First-principles data

## Ba1 O6 Sn1 Sr1 Zr1 [F-43m, cubic], [001] axis strained by +3%, remaining dimensions unchanged
PBEsol results
theoretical energy gap: 4.0 eV

## Ga1 N3 Sc1 Y1 [Cm, monoclinic]
PET-OMAD-S (machine-learned potential) results
bulk modulus: 168 GPa

## SiS2 (silicon disulfide), isolated sheet, using the GeS2 cell parameters
PBEsol results
CBM depth below vacuum: 4.2 eV

## Co1 Cu1 Nb6 [Pm-3, cubic], uniaxial strain ∥ [001]: -0.8%
PBEsol results
density of states within about 0.2 eV of the Fermi energy: 0.951 states/eV per atom
strain energy: 1.169 meV/atom
σ_uniaxial (tensile > 0): -2.728 GPa

## C4 Si2 Ta3 Ti3 [P3m1, trigonal]
r²SCAN results
density of states within about 0.4 eV of the Fermi energy: 0.365 states/eV per atom

## ScAuGa [P63mc]
PBE results
average volume per atom: 19 Å3/atom

## KLaMn2O6 [P4/mmm], spins ferromagnetic
PBE results
magnetization M: 0.6 μB/atom

## Al2 Ge1 Na2 Si1 [P4mm, tetragonal]
PET-OMat-S (machine-learned potential) results
bulk modulus: 38 GPa

## Co8 Fe3 Ga4 Sc1 [R-3m, rhombohedral]
PBE results
average volume per atom: 12 Å3/atom

## Al1 In1 Sb2 [P-4m2, tetragonal], uniaxial strain ∥ [100]: +1%
PBEsol results
frequency of the lowest Γ-point optical mode (negative values denote imaginary frequencies): 47.74 cm-1

## F4 K1 Na1 Ni1 [Fmm2, orthorhombic]
PBE results
unit-cell edge length a: 5.675 Å
unit-cell parameter b: 5.676 Å
unit-cell edge length c: 12.60 Å
crystallographic density Dx: 3.221 g/cm3
mean nearest-neighbour (NN) spacing: 2.137 Å

## C4 Mo3 Si2 Zr3 [P-3m1, trigonal]
SevenNet-l3i5 (machine-learned potential) results
frequency of the lowest Γ-point optical mode (negative values denote imaginary frequencies): 61.26 cm-1

## Ni2AgCu3 [Pm], +2.4% biaxial strain in the (001) plane, other dimensions held
LDA results
density of states within about 0.2 eV of the Fermi energy: 0.627 states/eV per atom
strain energy: 16.80 meV/atom
average in-plane normal stress (+ tensile, − compressive): 9.341 GPa

## SrSnTe3 [P63/mmc]
LDA results
density of states within about 0.2 eV of the Fermi energy: 0.699 states/eV per atom

## C1 N1 Nb1 Zr1 [P4/mmm, tetragonal], uniaxial strain ∥ [100]: -0.5%
r²SCAN results
theoretical energy gap: 0.0 eV

## Heusler LuCu2In, under an applied pressure of 15 GPa
r²SCAN results
average volume per atom: 15 Å3/atom
lab value: LuCu2In (Fm-3m) at ambient pressure: volume = 17.24 Å³/atom (diffraction)

## fcc gold, uniaxial strain ∥ [001]: +0.8%
PBEsol results
density of states within about 0.2 eV of the Fermi energy: 0.285 states/eV per atom
average Fermi velocity: 13.36 10⁵ m/s
strain energy: 0.116 meV/atom
σ_uniaxial (tensile > 0): 0.277 GPa

## Al3 As1 B2 P4 [R3m, rhombohedral]
PBEsol results
remark: without LO-TO splitting
highest optical phonon frequency at Γ: 707 cm-1

## Co1 Fe2 Ni1 [P4mm, tetragonal], uniaxial strain ∥ [110]: +1.5%
MEAM (force field) results
average volume per atom: 12 Å3/atom

## As1 Bi3 Mn4 [P-6m2, hexagonal]
revTPSS results
magnetization M: 1.8 μB/atom

## Hf1 Mg4 O8 Ti1 [P2221, orthorhombic], biaxially strained by +1.6% in the (001) plane
PBEsol results
theoretical energy gap: 3.6 eV

## Al1 P2 Sc1 [P3m1, trigonal], under an applied pressure of 2 GPa
PBE results
unit-cell edge length a: 3.992 Å
unit-cell edge length c: 6.625 Å
crystallographic density Dx: 2.431 g/cm3
mean nearest-neighbour (NN) spacing: 2.409 Å
min. Sc–1NN distance: 2.492 Å
maximum distance from Sc to its first-shell neighbors: 2.590 Å

## Re1 S8 Sn3 [P-6m2, hexagonal]
PBE+D3(BJ) results
average volume per atom: 21 Å3/atom

## O2 Sc1 Se2 V1 [P-6m2, hexagonal]
PBE+D3(BJ) results
E_f: -1.3 eV atom⁻¹